At the optB88-vdW level, 1T-VSe₂ shows a volume of 20.4 Å³/atom.
At the r²SCAN+D4 level, orthorhombic PtSi (space group Pnma) shows a volume of 14.9 Å³/atom. Measurements on it find a volume of 14.95 Å³/atom (diffraction).